crystal & space group & system & method & remark & result & lab value \\
\hline
monoclinic ordered In₀.₂₅Ga₀.₂₅Al₀.₅Sb₀.₇₅As₀.₂₅ & Cm, monoclinic & - & r²SCAN & doubtful & static dielectric constant κ 13.7 & - \\
orthorhombic Ca₂Pd₂Mg & Immm, orthorhombic & - & PBEsol & - & electron-phonon coupling constant λ 0.152; electron mean free path at 300 K 21.92 nm & - \\
NaH & Fm-3m & - & PBEsol & - & volume 13.8 Å3/atom & volume = 14.53 Å³/atom (diffraction) \\
Ag3AlGa2S6 & P31m & - & PET-OMat-S (machine-learned potential) & - & volume 19.3 Å3/atom & - \\
tetragonal Al₆As₅Sb & P4̄m2, tetragonal & - & PBEsol & doubtful & mean electronic dielectric constant ε∞ 10.15; direction-averaged lattice contribution to the thermal conductivity at 300 K 33.61 W/(m K); lattice thermal conductivity perpendicular to the c axis at 300 K 38.86 W/(m K); κL,c(300 K) 23.11 W/(m K); average κL at 300 K (isotopically pure) 33.82 W/(m K); static refractive index n(0) averaged over directions 3.186 & - \\
rhombohedral SbAlSe₃ & R3m, rhombohedral & - & r2SCAN+D3(BJ) & - & calculated band gap 0.65 eV & - \\
Al2B3N5 & Imm2 & - & r²SCAN & - & bulk elastic modulus 293 GPa & - \\
orthorhombic Ti₂Co₃Al & Cmmm, orthorhombic & - & PBEsol & - & magnetization M 0.30 μB/atom & - \\
RhPt2Zn & Cmmm & -3% biaxial strain in the (001) plane & r2SCAN+SOC & - & DOS within ~0.2 eV of EF 0.755 states/eV per atom; average vF 4.678 10⁵ m/s; strain energy 35.28 meV/atom; average of the two in-plane principal stresses (tension taken as positive) -12.63 GPa & - \\
zinc-blende BeS & F-43m & -1% uniaxial strain along [110] & PET-OMat-S+D3(BJ) (machine-learned potential) & - & volume 13.9 Å3/atom & - \\
trigonal PtTe₂ & P3̄m1, trigonal & [11̄00]–[112̄0] shear strain: +0.75% & HSE06 & without LO-TO splitting & highest phonon wavenumber at q = 0 (without LO–TO splitting) 177 cm⁻¹ & - \\
Cd2Y6Ga3Si & I4mm & - & SevenNet-l3i5 (machine-learned potential) & - & modulus of rigidity (Hill average) 14.63 GPa; Young's modulus (Voigt–Reuss–Hill average) 40.74 GPa; elastic constant C11 91.02 GPa; elastic constant C12 37.66 GPa; elastic constant C13 60.00 GPa; elastic constant C33 70.33 GPa & - \\
monoclinic Y₂ScCu₃O₆ & C2/m, monoclinic & - & HLE17 & doubtful & direction-averaged hole mass mh (harmonic mean) 5.530 m_0 & - \\
Ti2NbNi & P4/mmm & - & HSE06 & - & calculated band gap 0.00 eV & - \\
tetragonal ordered PbTi₀.₅Hf₀.₅O₃ & P4mm, tetragonal & - & WC & doubtful: it includes the strain energy of another functional's geometry & formation energy from the elements -2.57 eV per atom & - \\
AuGaSTe & Cc & - & r²SCAN & - & formation energy from the elements -0.39 eV per atom & - \\
beta-WO₃ & Pbcn, orthorhombic & ε = +1% along [100], all other strain components zero & CHGNet 0.3.0 (machine-learned potential) & - & strain energy 1.187 meV/atom; tension-positive uniaxial stress 2.211 GPa & - \\
orthorhombic Si₂CSn & Fmm2, orthorhombic & biaxially strained by +1.2% in the (001) plane & r²SCAN & - & cell length a 3.721 Å; lattice constant b 9.059 Å; c 9.002 Å; calculated density 4.091 g/cm^3; average nearest-neighbor distance 2.004 Å; shortest bond length from Si to its first coordination sphere 1.926 Å & - \\
tetragonal WPt₃ & I4/mmm, tetragonal & 5 GPa & PBEsol & - & DOS within ~0.2 eV of EF 0.681 states/eV per atom; average vF 4.290 10⁵ m/s & - \\
CuPd2In3 & P-3m1 & - & HSE06 & - & formation energy from the elements -0.49 eV per atom & - \\
monoclinic ordered Sc₀.₄In₀.₂Al₀.₄N & C2/m, monoclinic & biaxially strained by +1% in the (001) plane & r²SCAN & - & minimum optical phonon frequency ω_min at the Γ point (imaginary modes negative) 58.69 cm⁻¹; mean electronic dielectric constant ε∞ 7.080; static refractive index n(0) averaged over directions 2.661 & - \\
orthorhombic Zr₂Mo₂C₃Si & Imm2, orthorhombic & - & r2SCAN+SOC & doubtful: it includes the strain energy of another functional's geometry & formation energy from the elements -0.15 eV per atom & - \\
trigonal Mg₂ZrN₂ & P3̄m1, trigonal & uniaxial strain ε = -1% along [0001] & r²SCAN & - & DOS within ~0.2 eV of EF 0.227 states/eV per atom; strain energy 0.990 meV/atom; tension-positive uniaxial stress -2.313 GPa & - \\
monoclinic ordered ZnSiP₁.₅As₀.₅ & C2, monoclinic & - & PET-OMAD-S (machine-learned potential) & - & volume 19.3 Å3/atom & - \\